Simulation summary

Cu7In (space group #225)
functional: GGA-PBEsol
resistivity at 300 K: 3.8 μΩ cm

Nb2AuC (space group #166)
functional: r²SCAN
remark: without LO-TO splitting
top optical phonon: 637 cm⁻¹

MgScGaS4 (space group #74)
functional: PET-OMAD-S (machine-learned potential)
bulk modulus: 80 GPa

LaTaO4 (space group #88)
functional: HSE
lattice constant a: 5.403 Å
lattice constant c: 11.61 Å
density: 7.526 g/cm³
mean distance to the nearest neighbour: 1.972 Å
shortest distance from Ta to its first shell of neighbours: 1.865 Å
longest distance from Ta to its first shell of neighbours: 1.865 Å

Cs2Rb2IBr3 (space group #8)
functional: DD-PBE0
calculated band gap: 6.53 eV

Cu2HgSiSe4 (space group #121)
functional: PET-OMAD-S (machine-learned potential)
elastic constant C44: 32.71 GPa
Poisson's ratio (Hill average): 0.346
longitudinal speed of sound in a polycrystal: 3.923 km/s
transverse speed of sound in a polycrystal: 1.903 km/s
elastic Debye temperature: 227.2 K

MgSiO3 (space group #12), +2.4% biaxial strain in the (001) plane
functional: HSE
calculated band gap: 6.22 eV
measured: unstrained MgSiO3 (enstatite, Pbca): band gap 8.8 eV (300 K, normal-incidence specular reflectance)

YGe2 (space group #191), on the lattice of YSi2
functional: r²SCAN
density of states within about 0.2 eV of the Fermi level: 0.526 states/eV per atom
mean Fermi velocity: 7.582 10⁵ m/s

MgCdZn3Te5 (space group #160)
functional: r²SCAN
calculated smallest direct gap: 1.479 eV

InGa4PAs4 (space group #160)
functional: PET-OMAD-S+D3(BJ) (machine-learned potential)
bulk modulus: 68 GPa

RbPtO6I (space group #149), +1.6% biaxial strain in the (11-20) plane
functional: HSE
calculated smallest direct gap: 3.791 eV

Sr2Pt2GaGe (space group #99)
functional: r²SCAN
energy of formation: -0.77 eV per atom

MnP-type PtGe (space group Pnma)
functional: HSE
energy of formation: -0.60 eV per atom
measured: formation enthalpy -91 kJ/mol (by direct synthesis calorimetry)

LaNbSe4 (space group #13)
functional: r²SCAN
remark: without LO-TO splitting
top optical phonon: 277 cm⁻¹

Co3PtN (space group #221)
functional: TPSS
net moment: 1.03 μB per atom

Cu2Co2PtNi (space group #123)
functional: r²SCAN+rVV10
net moment: 0.74 μB per atom